Computed values

matlockite-type BaFBr [P4/nmm] (-2.4% uniaxial strain along [110]) was studied in DFT (PBEsol), where its lattice parameter along the a axis equals 4.404 Å, its c equals 7.495 Å, its volumetric mass density equals 5.399 g/cm^3, its average nearest-neighbor distance equals 2.857 Å, its shortest bond length from F to its first coordination sphere equals 2.634 Å and its largest F–ligand distance in the first coordination shell equals 2.634 Å. When unstrained BaFBr (P4/nmm) is measured, the density is 4.96 g/cm³ (291 K). When unstrained BaFBr (PbFCl type, P4/nmm) is measured, a = 4.508, c = 7.441 Å (single crystal, X-ray diffraction). Within r2SCAN meta-GGA, a sheet of BiInTe3 is found to have a mean 2D Young's modulus of 56.96 N/m. Within CHGNet 0.3.0 (machine-learned potential), rock-salt CrN [Fm-3m] (remark: not the ground state) is found to have a modulus of rigidity (Hill average) of 44.74 GPa, a Young's modulus (Voigt–Reuss–Hill average) of 122.9 GPa, an elastic constant C11 of 264.7 GPa, an elastic constant C12 of 111.2 GPa, an elastic constant C44 of 30.68 GPa and a Poisson's ratio (Voigt–Reuss–Hill average) of 0.374. When it is measured, the Young's modulus is 400 GPa (B1-NaCl). When CrN (Fm-3m) is measured, the C11 is 540 GPa (film, X-ray diffraction strain analysis of a polycrystalline coating) and the Poisson's ratio is 0.22 (film). ordered Mg0.5Zn0.5Cl2 [P2/m] was studied in PBE+D3(BJ), where its average volume per atom equals 21.6 Å³/atom. Within WC, Ga3V [Pm-3n] (remark: not the ground state) is found to have a calculated band-gap energy of 0.00 eV. Sn2Si6CGe7 [P3m1] was studied in PET-OMat-S (machine-learned potential), where its average volume per atom equals 22.2 Å³/atom. Within HSE06@PBE, GeSi5N8 [Pm] (+1% uniaxial strain along [100]) is found to have a calculated direct gap E_g,dir of 5.594 eV. Within r2SCAN meta-GGA, In2CuAg [Pmmm] is found to have an average volume per atom of 18.8 Å³/atom.